First-principles data

crystal & symmetry & case & functional & remark & result & measured \\
\hline
Ag-Ir compound AgIr7 & P4/mmm & (110) biaxial strain, ε = -1.5% & PET-OMat-S (machine-learned potential) & - & average volume per atom 14.6 Å3/atom & - \\
hafnium titanium selenide HfTi2Se6 & R-3 & - & r²SCAN+D3(BJ) & - & average volume per atom 23.0 Å3/atom & - \\
barium strontium magnesium arsenide BaSrMgAs2 & Cmc2_1 & under 1.5 GPa & SG4 & - & calculated E_g^dir 0.958 eV & - \\
strontium aluminum arsenide Sr3Al2As4 & C2/c & - & MACE-MPA-0 (machine-learned potential) & - & formation energy per atom -0.97 eV atom⁻¹ & - \\
TaNb7AlGaGe2 & P1 & - & vdW-DF2 & - & average volume per atom 18.2 Å3/atom & - \\
copper mercury lead sulfide Cu2HgPbS4 & I-42m & (001) biaxial strain, ε = +2% & GGA-PBEsol & - & calculated VBM–CBM gap 0.00 eV & - \\
Rb2CaThS4 & P2/m & - & optB88-vdW & - & reciprocal of the direction-averaged inverse hole effective mass 1.204 m0 & - \\
La-Al compound La5Al & Cmmm & - & GGA-PBEsol & - & N(E) within ~0.2 eV of E_F 1.226 states/eV per atom; Hill shear modulus 18.67 GPa; E_Hill 46.07 GPa; unscreened plasma energy averaged over polarisation directions 3.502 eV; ⟨ρλ⟩ (orientational average) 15.62 10⁻¹⁶ Ω m²; VRH Poisson's ratio 0.234 & - \\
La-Cu-In compound La4CuIn3 & Pmm2 & -1% uniaxial strain parallel to [010] & HSE & - & N(E) within ~0.2 eV of E_F 0.716 states/eV per atom; E_strain 0.386 meV/atom; longitudinal stress in uniaxial tension (+) or compression (−) -0.412 GPa & - \\
Pb3HgS2Te2 & P3m1 & - & LDA & - & average volume per atom 34.0 Å3/atom & - \\
indium sulfide InS & R-3m & - & rev-vdW-DF2 & - & average volume per atom 26.8 Å3/atom & InS (Pnnm): volume = 23.29 Å³/atom (diffraction) \\
Ba-Ni-Zn compound BaNi3Zn2 & P6/mmm & - & MACE-MPA-0 (machine-learned potential) & - & formation energy per atom -0.11 eV atom⁻¹ & - \\
Mg4Zn3O7 & I4/mmm & - & GGA-PBEsol & without LO-TO splitting & highest Γ-point phonon frequency 635 cm^-1 & - \\
strontium calcium phosphide SrCa2P2 & P-3m1 & - & GGA-PBEsol & - & Debye temperature (elastic) 322.1 K & - \\
Hf-Ta-Cu compound HfTa2Cu & P4/mmm & - & rev-vdW-DF2 & - & N(E) within ~0.4 eV of E_F 0.978 states/eV per atom & - \\
Sn3SiGe4 & Cm & +3% uniaxial strain parallel to [001] & r²SCAN & - & N(E) within ~0.2 eV of E_F 0.082 states/eV per atom; E_strain 6.565 meV/atom; longitudinal stress in uniaxial tension (+) or compression (−) 2.601 GPa & - \\
NiCN2 & R-3m & - & r²SCAN+rVV10 & - & formation energy per atom -0.01 eV atom⁻¹ & - \\
rubidium manganese chloride Rb2MnCl4 & I4/mmm & - & HISS & - & net magnetization 0.00 μB/atom & - \\
Y6BiO12 & R-3 & - & GGA-PBEsol & - & formation energy per atom -3.07 eV atom⁻¹ & - \\
Ta-Rh-Al compound TaRh4Al5 & P4/mmm & at the lattice parameters of TaNi4Al5 & r²SCAN & - & N(E) within ~0.2 eV of E_F 0.265 states/eV per atom & - \\
Ba2SrIn3Sn3H3 & R3 & - & HSE & - & average volume per atom 26.1 Å3/atom & - \\
hafnium tungsten titanium silicide Hf2WTiSi4 & Pmm2 & at the lattice parameters of Nb2WTiSi4 & r²SCAN+SOC & - & N(E) within ~0.2 eV of E_F 0.628 states/eV per atom & - \\
Nb2Ta2GeSi & P4mm & - & HSE & - & N(E) within ~0.2 eV of E_F 0.381 states/eV per atom & - \\
Sr-Ca-Au compound SrCaAu2 & Fm-3m & - & PET-MAD-S 1.6 (machine-learned potential) & - & formation energy per atom -0.78 eV atom⁻¹ & - \\